[r2SCAN] manganese silver gold sulfide (MnAgAu2S4) in I-42m, No. 121: formation energy = -0.19 eV/atom
[PET-OMat-S (machine-learned potential)] C16 Zr2Ni in I4/mcm, No. 140, uniaxial [110] strain of +2.25%: cell volume per atom = 18.5 Å³ per atom [measured: unstrained Zr2Ni (I4/mcm): volume = 18.32 Å³/atom (diffraction)]
[SG4] strontium calcium selenide (Sr3CaSe8) in P2, No. 3: cell volume per atom = 27.2 Å³ per atom
[PBEsol] MgLa2Y in P4mm: Debye temperature from elastic wave velocities = 211.0 K
[PBEsol] BaPbSO6 in P312, No. 149: calculated lowest direct bandgap = 1.573 eV
[optB86b-vdW] InGa2BAs4 in R3m, No. 160: electronic density of states near the Fermi level (within about 0.2 eV) = 0.037 states/eV per atom
[PET-OMat-S (machine-learned potential)] barium iron rhodium phosphide (BaFeRhP2) in I-4m2, No. 119, +1% [001] uniaxial strain, lateral dimensions fixed (remark: without LO-TO splitting): top zone-centre optical mode = 381 cm⁻¹
[PBEsol] V-Rh-Ga compound VRh2Ga in Fm-3m, No. 225 (remark: without LO-TO splitting): top zone-centre optical mode = 209 cm⁻¹
[r2SCAN] cesium sodium silver selenide (CsNaAg2Se2) in P-3m1, No. 164: average electron effective mass = 0.10 m₀
[SevenNet-0+D3(BJ) (machine-learned potential)] Pt3S4O2 in R3, No. 146: Voigt–Reuss–Hill shear modulus = 22.39 GPa, Hill-averaged Young's modulus = 61.26 GPa, highest zone-center phonon frequency of the computed cell = 413.1 cm⁻¹, alloy formation enthalpy from the P-3m1 parent compounds PtO2 and PtS2 = 170.2 meV per atom, Poisson's ratio (Voigt–Reuss–Hill average) = 0.368
[rev-vdW-DF2] Zr-V-Cr compound Zr2VCr in R-3m, No. 166 (remark: doubtful: it includes the strain energy of another functional's geometry): formation energy = 0.22 eV/atom
[PBEsol] YPt2Zn3 in Imm2, on the lattice of YPt2Au3: electronic density of states near the Fermi level (within about 0.2 eV) = 0.400 states/eV per atom, polarization-averaged intraband plasma energy = 3.902 eV, ρ_0λ averaged over transport directions = 18.11 10⁻¹⁶ Ω m²
[PET-MAD-S 1.6 (machine-learned potential)] Fr2RbBiH2F4 in I4/mmm, No. 139: highest zone-center phonon frequency of the computed cell = 1292 cm⁻¹
[PBEsol] iron silicide (FeSi2) in P4/mmm, No. 123, +2% [001] uniaxial strain, lateral dimensions fixed: min. optical phonon freq. at Γ (imag. as negative) = 223.3 cm⁻¹
[SevenNet-l3i5 (machine-learned potential)] BaPbCdO2Cl2 in Cm, No. 8 (remark: without LO-TO splitting): top zone-centre optical mode = 500 cm⁻¹
[r2SCAN] cesium tin hydride (Cs2SnH6) in P-3m1, No. 164 (remark: without LO-TO splitting): top zone-centre optical mode = 1577 cm⁻¹
[WC] strontium gold zinc silicide (SrAuZnSi2) in I-4m2, No. 119: electronic density of states near the Fermi level (within about 0.2 eV) = 0.229 states/eV per atom
[r2SCAN] Nb3B4 in Immm, +4.5% shear strain between [010] and [001]: calculated energy band gap = 0.00 eV [measured: unstrained Nb3B4 (Immm): band gap = 0 eV (metallic, no gap)]
[PBEsol] ZnSiN2 in P3m1, No. 156, uniaxial [11-20] strain of +0.75%: min. optical phonon freq. at Γ (imag. as negative) = 162.1 cm⁻¹
[HSE06+D3(BJ)] strontium bismuth oxide (SrBi2O4) in C2/m, No. 12, (100)-plane biaxial strain: -0.75%: calculated lowest direct bandgap = 3.839 eV, strain energy = 0.615 meV per atom, mean biaxial stress (tension positive) = -0.786 GPa
[rVV10] HfZr4S3Se7 in P3m1, No. 156, uniaxial [11-20] strain of +2% (remark: without LO-TO splitting): top zone-centre optical mode = 299 cm⁻¹
[PBEsol] Cu2HgGeTeS2Se in Cm, No. 8: formation energy = -0.22 eV/atom
[PBEsol] Nb2Ni2GeSi in P4mm, No. 99 (remark: without LO-TO splitting): top zone-centre optical mode = 404 cm⁻¹
[PBEsol] In3P2As in P-3m1, -0.5% uniaxial strain along [0001]: electron-phonon resistivity at 300 K = 28.6 μΩ-cm
[SOGGA11] YZn3N3 in P63/mmc: harmonic mean of the directional hole effective masses = 0.382 m₀
[PBEsol] Au-Rh compound AuRh in P-6m2, No. 187, in the IrRh lattice: electronic density of states near the Fermi level (within about 0.2 eV) = 1.567 states/eV per atom, spin polarisation of the electronic states near the Fermi level = -13.65 %, maximum local spin moment = 0.270 μ_B, polarization-averaged intraband plasma energy = 6.643 eV, free-carrier plasma energy in the ab plane = 6.512 eV, c-axis unscreened plasma energy = 6.897 eV
[rVV10] Cd-Mg-Sn compound CdMgSn in P4/nmm, No. 129: cell volume per atom = 25.1 Å³ per atom
[HSE06] Ag4Zn2InGa in Cmmm, +1.5% uniaxial strain along [001]: calculated energy band gap = 0.00 eV
[PBEsol] In4BAs3Sb2 in R3m: calculated energy band gap = 0.00 eV
[PBEsol] HfTa3C2As2 in P3m1, No. 156: incompressibility = 224 GPa
[PBEsol+SOC] Ba-Ca-Al compound Ba2CaAl in P4/mmm, No. 123, in the Sr2CaAl lattice: electronic density of states near the Fermi level (within about 0.2 eV) = 0.885 states/eV per atom
[rev-vdW-DF2] 2H-WTe2 in P63/mmc, +2% uniaxial strain along [0001] (remark: without LO-TO splitting): top zone-centre optical mode = 239 cm⁻¹